Q: What does DFT-r2SCAN give for YTaO4 (P-4m2) (remark: without LO-TO splitting)?
A: The highest zone-center phonon is 677 cm⁻¹.
In experiments on YTaO4 (M fergusonite (monoclinic)), the highest zone-centre phonon is 825 cm⁻¹ (Raman-active modes only, Raman spectroscopy).

Task: estimate the PET-OMat-S (machine-learned potential) result for SnGeGaSb3Te8 (Pm) (remark: without LO-TO splitting).
Answer: highest zone-center phonon 161 cm⁻¹

Q: What does DFT-PBEsol give for YSc4N5 (I4/m) (remark: without LO-TO splitting)?
A: The highest zone-center phonon is 566 cm⁻¹.

Q: What does vdW-DF2 give for zinc-blende GaSb (F-43m) (+4.5% biaxial strain in the (001) plane, other dimensions held) (remark: without LO-TO splitting)?
A: The highest zone-center phonon is 161 cm⁻¹.
When GaSb (F-43m) is measured, the highest zone-centre phonon is 226 cm⁻¹ (by Raman scattering, on a bulk sample).

Q: What does SevenNet-0+D3(BJ) (machine-learned potential) give for AgLaO2 (R-3m) (remark: without LO-TO splitting)?
A: The highest zone-center phonon is 397 cm⁻¹.

Task: estimate the PET-OMAD-S (machine-learned potential) result for TiMoN2 (P-6m2) (remark: without LO-TO splitting).
Answer: highest zone-center phonon 605 cm⁻¹

Task: estimate the DFT-PBEsol result for GaAlN2 (C2/m) (remark: without LO-TO splitting).
Answer: highest zone-center phonon 720 cm⁻¹

Task: estimate the PET-MAD-S 1.6 (machine-learned potential) result for Cs2Au4CdS4 (Ibam) (remark: without LO-TO splitting).
Answer: highest zone-center phonon 347 cm⁻¹

Task: estimate the DFT (LDA) result for orthorhombic FeS2 (uniaxial strain ε = +0.8% along [001]) (remark: without LO-TO splitting).
Answer: highest zone-center phonon 493 cm⁻¹
Experimentally, unstrained FeS2 (Pnnm) has a highest zone-centre phonon of 455 cm⁻¹ (Raman scattering).

Task: estimate the SevenNet-l3i5 (machine-learned potential) result for cubic SbK3 (remark: without LO-TO splitting).
Answer: highest zone-center phonon 117 cm⁻¹

Q: What does GFN1-xTB (tight binding) give for Ga5AlAs5P (P3m1) (remark: without LO-TO splitting)?
A: The highest zone-center phonon is 331 cm⁻¹.

Q: What does DFT-PBEsol give for LaBiAl2O6 (I-42m) (remark: without LO-TO splitting)?
A: The highest zone-center phonon is 744 cm⁻¹.